Ni2Zn2SbAs [P4mm], -1.5% uniaxial strain along [001] by DFT-PBEsol -> density of states within about 0.2 eV of the Fermi level 0.398 states/eV per atom, uniaxial stress, positive in tension -2.219 GPa
antimony selenide [C2/m] by SevenNet-0+D3(BJ) (machine-learned potential) -> energy of formation -0.28 eV per atom [measured: Sb2Se3 (Pnma): formation enthalpy = -128 kJ/mol (at 298.15 K, by direct synthesis calorimetry)]